First-principles data

## CaO3 in Aea2
HSE06 hybrid DFT results
calculated minimum direct band gap: 4.690 eV

## Mg2Pb3S5 in R-3m, -1% uniaxial strain along [1-100]
PBEsol0 results
calculated minimum direct band gap: 1.816 eV
E(ε) − E(0): 0.521 meV/atom
axial stress under uniaxial loading (tensile positive): -0.750 GPa

## GaBP₂ in P3m1, trigonal, biaxial ε∥ = +1.5%, (0001) plane
HSE06 hybrid DFT results
calculated minimum direct band gap: 1.095 eV
E(ε) − E(0): 5.739 meV/atom
average in-plane stress (σxx + σyy)/2 (tensile > 0): 3.777 GPa

## HfCs₂Br₅I in I4mm, tetragonal, under uniaxial strain of -1% in the [110] direction
r2SCANh results
calculated minimum direct band gap: 3.797 eV

## MoN2 in P-6m2, at 5 GPa
mTASK results
calculated minimum direct band gap: 1.366 eV

## zinc-blende SiGe in F-43m, +1.5% biaxial strain in the (111) plane, other dimensions held
HSE06 hybrid DFT results
calculated minimum direct band gap: 2.167 eV

## Ga₂In₅P₅As₂ in R3m, rhombohedral, at 3 GPa
optB86b-vdW results
calculated minimum direct band gap: 0.222 eV

## indium gallium aluminum nitride (In₂GaAlN₄) in P3m1, trigonal, cell parameters taken from Sc₂GaAlN₄
HSE06 hybrid DFT results
calculated minimum direct band gap: 1.798 eV

## α-tungsten trioxide in P4/nmm, tetragonal, sheared by +3% between the [001] and [110] axes
GW (G0W0 from PBE) results
calculated minimum direct band gap: 1.587 eV
measured: unstrained WO3 (P21/c): smallest direct gap 3.5 eV (direct optical gap, photoelectrochemical)

## MgAg2GeS4 in P-42m
r2SCAN+D3(BJ) results
calculated minimum direct band gap: 1.010 eV

## cesium rubidium lithium iodide (CsRbLi₂I₄) in Imm2, orthorhombic, (100) plane strained biaxially by +2%, remaining dimensions unchanged
DSH results
calculated minimum direct band gap: 6.357 eV

## Hg₃Cd₃Se₅Te in P3m1, trigonal
HISS results
calculated minimum direct band gap: 0.326 eV
directionally averaged hole effective mass (harmonic mean): 0.177 m_0

## SnCd₂SSe₂ in P3m1, trigonal
HSE06 hybrid DFT results
calculated minimum direct band gap: 1.871 eV
directionally averaged hole effective mass (harmonic mean): 0.589 m_0

## SnBe₂SiAs₄ in I4̄, tetragonal, biaxial ε∥ = +1.6%, (110) plane
evGW0@r2SCAN results
calculated minimum direct band gap: 1.571 eV

## In₃P₂Sb in I4̄m2, tetragonal
PBE0 results
calculated minimum direct band gap: 1.211 eV

## ordered AlP₀.₄Sb₀.₆ in Imm2, orthorhombic
HSE06 hybrid DFT results
calculated minimum direct band gap: 1.318 eV

## pyrite-type GeN₂ in Pa3̄, cubic, biaxial ε∥ = +0.5%, (001) plane
GGA-PBEsol results
calculated minimum direct band gap: 2.741 eV

## SrCuSeF in P4/nmm, -1% uniaxial strain along [110]
GGA-PBEsol results
calculated minimum direct band gap: 1.304 eV
measured: SrCuSeF (P4/nmm): band gap 2.8 eV (film, UV-vis-NIR optical transmission)

## rubidium lanthanum thallium bromide (RbLaTl₂Br₆) in R3, rhombohedral
GW (G0W0 from HSE06) results
calculated minimum direct band gap: 6.280 eV

## lithium strontium phosphide (LiSrP) in R3̄m, rhombohedral
DFT-LDA results
calculated minimum direct band gap: 1.232 eV

## silver cadmium aluminum telluride (AgCdAlTe₃) in Cm, monoclinic
r2SCAN0 results
calculated minimum direct band gap: 2.216 eV

## lanthanum scandium indium oxide (LaScIn₂O₆) in R3̄, rhombohedral, cell parameters taken from LaAlIn₂O₆
HSE06 hybrid DFT results
calculated minimum direct band gap: 4.857 eV

## rubidium silver telluride (RbAgTe) in P6₃/mmc, hexagonal
HSE06 hybrid DFT results
calculated minimum direct band gap: 1.280 eV

## 1T-HfSe2 in P-3m1
sX-LDA results
calculated minimum direct band gap: 1.779 eV
measured: smallest direct gap 2.02 eV (1T, reflectivity)

## InNbO4 in Pnc2, -1.2% biaxial strain in the (001) plane
HSE06 hybrid DFT results
calculated minimum direct band gap: 5.046 eV

## aluminum niobate in Pnc2, orthorhombic
BLYP+U results
calculated minimum direct band gap: 3.399 eV

## cesium strontium phosphide (CsSrP) in R3̄m, rhombohedral
HSE06 hybrid DFT results
calculated minimum direct band gap: 0.978 eV

## Al₃GaBAs₅ in R3m, rhombohedral, biaxial ε∥ = -0.75%, (0001) plane
r2SCAN meta-GGA results
calculated minimum direct band gap: 0.510 eV

## LaCu₄In intermetallic in F4̄3m, cubic
HSE06 hybrid DFT results
calculated minimum direct band gap: 0.674 eV
directionally averaged hole effective mass (harmonic mean): 0.171 m_0

## lithium yttrium telluride (LiYTe₂) in P3̄m1, trigonal
HSE06 hybrid DFT results
calculated minimum direct band gap: 2.505 eV

## scandium silver oxide (ScAgO₂) in P6₃/mmc, hexagonal, biaxial ε∥ = -0.5%, (0001) plane
HSE06 hybrid DFT results
calculated minimum direct band gap: 3.793 eV

## kesterite-type copper zinc germanium selenide
r2SCAN meta-GGA results
calculated minimum direct band gap: 0.310 eV
measured: band gap 1.38 eV (powder, diffuse reflectance)